Simulation summary

rev-vdW-DF2 run on MoNb3N4 in No. 187, (0001) plane strained biaxially by +1.5%, remaining dimensions unchanged finished: N(E) within ~0.2 eV of EF = 0.311 states/eV per atom, E_strain = 11.21 meV/atom, mean in-plane stress (negative in compression) = 11.28 GPa
r2SCAN run on BiCuEu in No. 194 finished: largest atomic spin magnetic moment = 6.552 μB
PBEsol run on L12 Pd3Ti, (111) plane strained biaxially by +2.4% finished: volume per atom = 14.9 A^3/atom; vs measured: unstrained Pd3Ti (Pm-3m): volume 13.94 Å³/atom (diffraction)
rev-vdW-DF2 run on SnSbTe3 in R-3 finished: D_calc = 6.021 g cm⁻³, mean nearest-neighbor separation = 2.860 Å, cell parameter a = 7.448 Å, length of lattice vector c = 21.47 Å, ⟨d⟩ from the Sb site to its 6 NNs = 3.139 Å
PBEsol run on Pd2Fr2Br3Cl3 in No. 166 (remark: doubtful: a missing or small moment may come from starting with too little spin, or none) finished: N(E) within ~0.2 eV of EF = 0.262 states/eV per atom
r2SCAN run on ZnCd2PbSe4 in No. 1, P1-type order, 54% pairs of dissimilar atoms finished: energy relative to the Cm ordering with 46% unlike pairs = -12.07 meV/atom
PBEsol+DMFT run on CuMn4Hf5 in No. 123, uniaxial strain ε = -2.4% along [110] finished: max. long-lived d moment (PM state) = 0.756 μB, largest instantaneous d-shell magnetic moment = 2.025 μB, quasiparticle mass enhancement = 1.442
HSEsol run on AuF (gold monofluoride), two-dimensional structure, using the TlF cell parameters finished: VBM depth below vacuum = 7.97 eV
PBEsol run on rock-salt TaC in Fm-3m, +1.6% biaxial strain in the (001) plane, other dimensions held (remark: without LO-TO splitting) finished: highest optical phonon frequency at Γ = 559 cm⁻¹
r2SCAN run on Sc2CoSnGe in C2/m finished: N(E) within ~0.2 eV of EF = 0.531 states/eV per atom
PBE+U run on AlCrCd2O5 in No. 46 finished: volume per atom = 12.0 A^3/atom
r²SCAN+rVV10 run on VW3Se5Te3 in P3m1 finished: magnetization M = 0.11 μ_B/atom